DFT results

Task: estimate the optB86b-vdW result for 2H-WS2 (space group P63/mmc) (-1% uniaxial strain along [1-100]).
Answer: calculated E_gap 1.01 eV
In the lab, unstrained WS2 (layer-type, P63/mmc) shows a band gap of 1.35 eV.

Q: What does DFT-r2SCAN give for Cd3Zn2Te5 (space group R3m) (+3% uniaxial strain along [11-20])?
A: The strain energy is 4.029 meV atom⁻¹ and the applied uniaxial stress (σ > 0 for tension) is 1.309 GPa.

Task: estimate the PET-OMAD-S (machine-learned potential) result for trigonal ordered CdS0.5Te0.5 (space group P3m1, No. 156).
Answer: directionally averaged lattice thermal conductivity κL at 300 K 3.801 W/mK, lattice thermal conductivity perpendicular to the c axis at 300 K 3.991 W/mK, κL along the c axis at 300 K 3.422 W/mK and lattice thermal conductivity (κxx + κyy + κzz)/3 at 300 K with one isotope per element 3.865 W/mK

Task: estimate the DFT-r2SCAN result for monoclinic Sc3NaK2Se6 (space group Cm, No. 8).
Answer: V/N 25.4 Å³ per atom

Task: estimate the DFT-HSE06 result for KBiSe2 (space group R3m) (at 3 GPa).
Answer: calculated E_gap 1.71 eV
In the lab, KBiSe2 (R-3m) at ambient pressure shows a band gap of 1.09 eV (powder, diffuse reflectance).

Task: estimate the mBEEF result for monoclinic Hg2Ge2P3Bi (space group C2, No. 5).
Answer: enthalpy of formation 0.10 eV atom⁻¹

Task: estimate the DD-PBE0 result for PbGeTeO6 (space group P312).
Answer: calculated lowest direct bandgap 4.514 eV

Task: estimate the r2SCAN+rVV10 result for monoclinic Zn3HgBeS3Te2 (space group Cm, No. 8).
Answer: CBM effective mass 0.16 m_e

Task: estimate the MS0 result for rhombohedral NiLi (space group R-3m, No. 166) (remark: doubtful: the average over energy may be far from the value at the Fermi level itself, and can even change the other way).
Answer: electronic density of states near the Fermi level (within about 0.2 eV) 0.700 states/eV per atom

Task: estimate the HISS result for orthorhombic PtIrW2 (space group Cmmm, No. 65).
Answer: electronic density of states near the Fermi level (within about 0.2 eV) 0.386 states/eV per atom

Task: estimate the RPA@r2SCAN result for hexagonal SnAlSr (space group P-6m2, No. 187).
Answer: enthalpy of formation -0.49 eV atom⁻¹

Q: What does PET-MAD-S 1.6+D3(BJ) (machine-learned potential) give for tetragonal lithium gallium telluride (space group P-4m2, No. 115)?
A: The lowest ω_opt(Γ) (< 0 if imaginary) is 59.96 1/cm, the directionally averaged lattice thermal conductivity κL at 300 K is 11.86 W/mK, the lattice thermal conductivity perpendicular to the c axis at 300 K is 14.74 W/mK, the κL along the c axis at 300 K is 6.103 W/mK and the lattice thermal conductivity (κxx + κyy + κzz)/3 at 300 K with one isotope per element is 12.39 W/mK.

Task: estimate the WC result for orthorhombic SnIrNiMn (space group Pmmm, No. 47).
Answer: net spin moment 1.01 μ_B/atom

Q: What does rVV10 give for trigonal CV2 (space group P-3m1, No. 164) (+2.4% uniaxial deformation along [11-20])?
A: The electronic density of states near the Fermi level (within about 0.2 eV) is 0.538 states/eV per atom, the average Fermi velocity is 3.229 10⁵ m/s, the strain energy is 2.105 meV atom⁻¹ and the applied uniaxial stress (σ > 0 for tension) is 2.945 GPa.

Q: What does PET-MAD-S 1.6 (machine-learned potential) give for tetragonal cupric oxide (space group P42/mmc, No. 131) (-2.4% uniaxial deformation along [001])?
A: The V/N is 10.7 Å³ per atom.
When unstrained CuO (C2/c) is measured, the volume is 10.13 Å³/atom (diffraction).

Task: estimate the DFT-HSE06 result for hexagonal ditungsten nitride (space group P63/mmc, No. 194) (+4.5% biaxial strain parallel to (10-10), zero out-of-plane strain).
Answer: electronic density of states near the Fermi level (within about 0.2 eV) 0.447 states/eV per atom, strain energy 122.4 meV atom⁻¹ and average in-plane normal stress (+ tensile, − compressive) 32.46 GPa